Calculated properties

With r2SCAN meta-GGA, we obtain for Ce15B8N25 (space group R-3c) a heat of formation of -1.61 eV/atom. As measured, MnO (Fm-3m) has a zone-centre LO phonon of 550 cm⁻¹ (rocksalt, 298 K, IR reflectance). With r²SCAN+D4, we obtain for rock-salt MnO (space group Fm-3m) (remark: with HSE06's ε∞) a highest vibrational frequency at Γ including longitudinal-transverse optical splitting of 552 cm-1 and a longitudinal optical phonon frequency at the Γ point of 552 cm-1. Experimentally, Na2Ga2GeS6 (Fdd2) has a band gap of 3.1 eV (orthorhombic). Calculations on Na2Ga2GeS6 (space group Fdd2) (on the r2SCAN structure) with HLE17 yield a calculated electronic band gap of 3.27 eV. Measurements on CeB4 (P4/mbm) find a volume of 10.64 Å³/atom (diffraction). With HSE06+D3, we obtain for CeB4 (space group P4/mbm) a volume of 10.4 Å^3/atom.